Q: What does DFT-r2SCAN give for Mg6Pd (Cmcm)?
A: The volume is 20.7 Å³ per atom.

Q: What does r2SCAN+rVV10 give for NaCsB$_2$Br$_8$ (P$\bar{3}$, No. 147)?
A: The volume is 28.8 Å³ per atom.

Task: estimate the DFT-r2SCAN result for Ca$_3$SeO$_6$ (P2$_1$/c, No. 14).
Answer: volume 12.1 Å³ per atom

Q: What does DFT-r2SCAN give for FePt9Al2 (P4/mmm)?
A: The volume is 14.7 Å³ per atom.

Q: What does r2SCAN+rVV10 give for C9H7N3OS (P-1)?
A: The volume is 10.2 Å³ per atom.
When it is measured, the volume is 10.97 Å³/atom (298 K, diffraction).

Task: estimate the DFT-r2SCAN result for Au$_3$Ca$_2$Ge$_2$ (C2/m, No. 12).
Answer: volume 20.7 Å³ per atom

Task: estimate the r2SCAN+rVV10 result for Cu$_2$BaSb$_2$Se$_6$ (P$\bar{1}$, No. 2).
Answer: volume 30.1 Å³ per atom

Task: estimate the DFT-r2SCAN result for cesium sulfate (Pnma, No. 62).
Answer: volume 20.3 Å³ per atom
Experimentally, it has a volume of 20.00 Å³/atom (diffraction).

Task: estimate the DFT-r2SCAN result for Sm$_3$OSF$_5$ (Pm, No. 6).
Answer: volume 14.9 Å³ per atom

Task: estimate the DFT-r2SCAN result for La4Ag2In5 (P2/m).
Answer: volume 28.0 Å³ per atom

Task: estimate the r2SCAN+rVV10 result for (NH4)2SrFe(CN)6 (#14).
Answer: volume 12.3 Å³ per atom
Experimentally, (NH4)2SrFe(CN)6 (P21/c) has a volume of 12.61 Å³/atom (300 K, diffraction).

Q: What does r2SCAN+rVV10 give for BiGa$_2$As (P$\bar{4}$m2, No. 115)?
A: The volume is 26.8 Å³ per atom.

Task: estimate the DFT-r2SCAN result for Ba3ScSn2O9 (P-3m1).
Answer: volume 14.3 Å³ per atom

Q: What does DFT-r2SCAN give for Ag$_6$SrBa$_5$ (Cmmm, No. 65)?
A: The volume is 33.2 Å³ per atom.

Q: What does DFT-r2SCAN give for Hf3Au2Al (Fd-3m)?
A: The volume is 19.1 Å³ per atom.

Task: estimate the DFT-r2SCAN result for AuMgSr$_2$ (R3m, No. 160).
Answer: volume 37.5 Å³ per atom

Q: What does DFT-r2SCAN give for AuRhLa$_3$ (Cmcm, No. 63)?
A: The volume is 30.1 Å³ per atom.

Q: What does DFT-r2SCAN give for AuAg$_2$RhBa$_6$ (P2$_1$/c, No. 14)?
A: The volume is 41.2 Å³ per atom.

Task: estimate the r2SCAN+rVV10 result for C$_{18}$H$_{12}$F$_4$N$_2$S$_2$ (P2$_1$/c, No. 14).
Answer: volume 10.6 Å³ per atom

Task: estimate the r2SCAN+rVV10 result for AlHg$_2$KBr$_4$ (P1, No. 1).
Answer: volume 33.6 Å³ per atom

Q: What does DFT-r2SCAN give for Sn$_4$Au$_3$AgBa$_2$ (P$\bar{4}$m2, No. 115)?
A: The volume is 26.4 Å³ per atom.

Q: What does DFT-r2SCAN give for In$_7$Au$_4$Ba$_3$ (C2/m, No. 12)?
A: The volume is 26.7 Å³ per atom.

Task: estimate the DFT-r2SCAN result for IrLa$_3$ (Cmcm, No. 63).
Answer: volume 31.9 Å³ per atom

Q: What does r2SCAN+rVV10 give for Na2SrCeCl8 (P2/m)?
A: The volume is 28.7 Å³ per atom.

Task: estimate the DFT-r2SCAN result for Al$_2$IrBa (R3m, No. 160).
Answer: volume 25.0 Å³ per atom

Task: estimate the r2SCAN+rVV10 result for RbNpPo2 (R-3m).
Answer: volume 41.4 Å³ per atom

Task: estimate the DFT-r2SCAN result for InTi$_2$Sc (Ama2, No. 40).
Answer: volume 20.1 Å³ per atom

Task: estimate the DFT-r2SCAN result for Sn$_5$IrBa (P4/mmm, No. 123).
Answer: volume 26.2 Å³ per atom

Q: What does r2SCAN+U give for LiCo5F12 (Cmmm)?
A: The volume is 11.3 Å³ per atom.

Task: estimate the DFT-r2SCAN result for Hf$_3$Sr$_5$F$_{22}$ (P2$_1$2$_1$2, No. 18).
Answer: volume 13.4 Å³ per atom

Task: estimate the DFT-r2SCAN result for CsRb2RuF6 (Pmmn).
Answer: volume 21.6 Å³ per atom

Q: What does DFT-r2SCAN give for NpNaCs$_2$F$_6$ (Fm$\bar{3}$m, No. 225)?
A: The volume is 19.6 Å³ per atom.